DFT results

V7Ru in Im-3m, No. 229; MACE-MPA-0 (machine-learned potential); bulk modulus 207 GPa
C10H4N2S2 in P-1, No. 2; DFT-LDA (remark: doubtful); hole mass (harmonic mean over directions) 2.186 m_e
wurtz-kesterite Ag2ZnSiS4; SCAN0; calculated band gap 3.88 eV; vs experiment: band gap 3.28 eV (monoclinic, direct)
AuPd4 in I4/mmm; EAM (force field); elastic constant C44 63.27 GPa; Poisson's ratio (Hill average) 0.393; longitudinal speed of sound in a polycrystal 4.222 km/s; transverse speed of sound in a polycrystal 1.775 km/s; elastic Debye temperature 241.4 K
CsCl-type titanium aluminide; r²SCAN; density of states within about 0.2 eV of the Fermi level 0.949 states/eV per atom; mean Fermi velocity 3.177 10⁵ m/s
TaSSe, atomically thin sheet, uniaxial Δa/a_0 = +3% at fixed transverse dimensions, with a the shortest lattice vector; GGA-PBEsol; density of states within about 0.2 eV of the Fermi level 0.814 states/eV per atom; energy relative to the unstrained cell 9.060 meV/atom; uniaxial stress, positive in tension 3.097 N/m
Al4Si2SeS in Aem2, No. 39; GGA-PBEsol; energy relative to the I-4 order 29.65 meV/atom
Cs2NiTeO6 in P-3m1, No. 164; GGA-PBEsol (remark: doubtful); electron effective mass 5.21 electron masses
GeGaSbSe in P3m1, No. 156; DFT-LDA (remark: doubtful: the gap is so narrow that the bands may be crossed or inverted); calculated band gap 0.09 eV
Ti2TaMoGe2 in Pmc21, No. 26; PET-OMat-S (machine-learned potential); bulk modulus 163 GPa
ZnHfO3 in R-3, No. 148; MACE-MPA-0 (machine-learned potential); volume 11.9 Å³ per atom
BaAgPO4 in P-42c, No. 112; LAK; volume 20.1 Å³ per atom
Ag7Au in C2/m; HSE; formation energy -0.02 eV per atom
Cs4TaNb3N8 in P-4; DFT-LDA; calculated smallest direct gap 1.843 eV
SrFeCr2O8 in P-3m1, No. 164, uniaxial [11-20] strain of +1%; r²SCAN; volume 14.3 Å³ per atom
MgTaNi2 in P4/mmm, No. 123; GGA-PBEsol; lowest optical phonon at the zone centre (negative if imaginary) 145.5 cm⁻¹
rock-salt magnesium telluride; TPSS; volume 26.5 Å³ per atom; vs experiment: MgTe (P63mc): volume 33.00 Å³/atom (diffraction)
ScC2 in C2/m, No. 12; r²SCAN; volume 11.1 Å³ per atom
Ba3CaHf2Se8 in P-3m1; DFT-LDA; calculated band gap 1.72 eV
D03 triiron aluminide; GGA-PBEsol; volume 11.5 Å³ per atom
Cd3Zn in Fm-3m; PET-OMAD-S (machine-learned potential); volume 19.6 Å³ per atom
XeC2O4F2 in C2/m, -1.5% biaxial strain in the (100) plane; rVV10 (remark: without LO-TO splitting); highest zone-center phonon 2279 cm⁻¹
Ta3MoSi2 in Fmm2, No. 42; GGA-PBEsol; formation energy -0.53 eV per atom
K3TaSeTe3 in R3m, No. 160, uniaxial [0001] strain of +1%; revM11; calculated band gap 6.27 eV